Computed values

Q: What does r²SCAN give for rhombohedral PdNiO₂ (R3̄m)?
A: The volume is 10.7 A^3/atom.

Task: estimate the r²SCAN+U result for o-holmium manganite.
Answer: volume 11.2 A^3/atom
Experimentally, HoMnO3 (P63cm) has a volume of 12.43 Å³/atom (diffraction).

Q: What does r²SCAN+rVV10 give for thallium indium sulfide-III?
A: The volume is 23.7 A^3/atom.
Measurements on it find a volume of 23.63 Å³/atom (diffraction).

Q: What does r²SCAN+U give for CoCN2 (P63/mmc)?
A: The volume is 10.5 A^3/atom.
Experiment gives CoCN2 (P63/mmc) a volume of 10.49 Å³/atom (293 K, diffraction).

Task: estimate the r²SCAN result for tetragonal Al₁₂Th (I4/mmm).
Answer: volume 17.3 A^3/atom

Q: What does r²SCAN give for rhombohedral Ni₈MnY₃ (R3m)?
A: The volume is 14.5 A^3/atom.

Task: estimate the r²SCAN+rVV10 result for KSbS2 (C2/c).
Answer: volume 28.6 A^3/atom

Q: What does r²SCAN give for D019 Fe3Sn (P63/mmc)?
A: The volume is 14.1 A^3/atom.
When it is measured, the volume is 13.98 Å³/atom (diffraction).

Q: What does r²SCAN give for trigonal BiAu₂Pd₃ (P3̄m1)?
A: The volume is 17.5 A^3/atom.

Q: What does r²SCAN+rVV10 give for ScWSi (Pnma)?
A: The volume is 16.7 A^3/atom.

Task: estimate the r²SCAN result for CaAg5In (I-4m2).
Answer: volume 20.2 A^3/atom

Task: estimate the HSEsol result for monoclinic Cd₄GeS₆ (cadmium thiogermanate) (Cc).
Answer: volume 23.1 A^3/atom
In experiments on it, the volume is 23.06 Å³/atom (293 K, diffraction).

Task: estimate the r²SCAN result for Be15CoO16 (Cm).
Answer: volume 7.1 A^3/atom

Q: What does r²SCAN give for orthorhombic Th₅Gd (Cmmm)?
A: The volume is 32.1 A^3/atom.

Q: What does r²SCAN give for Li4Ti11O24 (P1)?
A: The volume is 10.8 A^3/atom.

Q: What does r²SCAN give for hexagonal AlIrMg₂ (P6₃/mmc)?
A: The volume is 17.3 A^3/atom.

Q: What does r²SCAN+rVV10 give for MgHg2Cd2Te5 (Cm)?
A: The volume is 34.4 A^3/atom.

Task: estimate the r²SCAN+rVV10 result for orthorhombic V₂B₃ (Cmcm).
Answer: volume 8.2 A^3/atom
In the lab, it shows a volume of 8.41 Å³/atom (diffraction).

Task: estimate the r²SCAN result for TaNi9Ge2 (P4/mmm).
Answer: volume 11.3 A^3/atom

Q: What does r²SCAN+rVV10 give for trigonal ScAgTe₂ (P3̄m1)?
A: The volume is 26.1 A^3/atom.

Q: What does PBE0 give for cubic In₇AgSi₄F₂₄ (P4̄3m)?
A: The volume is 17.2 A^3/atom.

Task: estimate the HSE06 result for tetragonal CdAg₂GeSe₄ (I4̄).
Answer: volume 26.7 A^3/atom

Task: estimate the r²SCAN+D4 result for orthorhombic V₂O₅ (divanadium pentoxide) (Pnma).
Answer: volume 12.5 A^3/atom
As measured, V2O5 (Pmmn) has a volume of 12.80 Å³/atom (292 K, diffraction).

Q: What does r²SCAN+rVV10 give for rhombohedral YSb₃Te₆ (R3m)?
A: The volume is 33.1 A^3/atom.